- LiAuSn (P63/mmc): isotropic Eliashberg theory in r2SCAN isotropic Eliashberg T_c 1.5 K
- Li-Pt-Ga compound LiPt2Ga (I4/mmm): isotropic Eliashberg theory in PBEsol isotropic Eliashberg T_c 0.0 K
- Hg-In compound Hg3In (Pm-3m): isotropic Eliashberg theory in PBEsol isotropic Eliashberg T_c 2.4 K
- MgAl3 (Pm-3m): isotropic Eliashberg theory in PBEsol isotropic Eliashberg T_c 0.4 K
- Ra-Ag-Tl compound RaAg2Tl (Pmma): isotropic Eliashberg theory in PBEsol isotropic Eliashberg T_c 0.5 K
- scandium monotelluride (P4/nmm): isotropic Eliashberg theory in PBEsol isotropic Eliashberg T_c 0.3 K
- Na-Au-Sn compound Na2Au3Sn (R-3m): isotropic Eliashberg theory in r2SCAN isotropic Eliashberg T_c 0.3 K
- CaRh6BeSi3 (P-6m2): isotropic Eliashberg theory in PBEsol isotropic Eliashberg T_c 0.0 K
- Ti-Tc-Pd compound Ti2TcPd (Fm-3m): isotropic Eliashberg theory in PBEsol isotropic Eliashberg T_c 0.3 K
- LuGa2 (Imma): isotropic Eliashberg theory in PBEsol isotropic Eliashberg T_c 0.2 K
- Li-Cu-Be compound LiCuBe2 (Fm-3m): isotropic Eliashberg theory in PBEsol isotropic Eliashberg T_c 1.5 K
- YPt5Al2 (I4/mmm): isotropic Eliashberg theory in PBEsol isotropic Eliashberg T_c 0.0 K
- Pt2Ge (platinum germanide) (I4/mmm): isotropic Eliashberg theory in PBEsol isotropic Eliashberg T_c 0.0 K
- Mg3B4 (magnesium boride) (Immm): isotropic Eliashberg theory in PBEsol isotropic Eliashberg T_c 0.0 K
- LuTi3H8 (lutetium titanium hydride) (Pm-3m): isotropic Eliashberg theory in PBEsol isotropic Eliashberg T_c 0.0 K
- hafnium monohydride (P42/mmc): isotropic Eliashberg theory in PBEsol isotropic Eliashberg T_c 0.0 K
- La-Th compound La2Th (P-3m1): isotropic Eliashberg theory in PBEsol isotropic Eliashberg T_c 10.5 K
- ordered Mg0.5Zn0.5Ag (Fm-3m): isotropic Eliashberg theory in PBEsol isotropic Eliashberg T_c 0.0 K
- CaSb2 (P21/m): isotropic Eliashberg theory in PBEsol isotropic Eliashberg T_c 0.7 K [experiment: superconducting temperature = 1.52 K (by heat capacity, on a single crystal)]
- LaRhIr2Ga2 (Cmmm): isotropic Eliashberg theory in PBEsol isotropic Eliashberg T_c 4.4 K
- Sr-Sn compound SrSn5 (Immm): isotropic Eliashberg theory in PBEsol isotropic Eliashberg T_c 2.3 K
- Zr3CdN (zirconium cadmium nitride) (Pm-3m): isotropic Eliashberg theory in PBEsol isotropic Eliashberg T_c 0.3 K
- L10 PtZn (P4/mmm): isotropic Eliashberg theory in r2SCAN isotropic Eliashberg T_c 0.0 K
- Rh3HgInS2 (rhodium mercury indium sulfide) (R-3m): isotropic Eliashberg theory in PBEsol isotropic Eliashberg T_c 0.3 K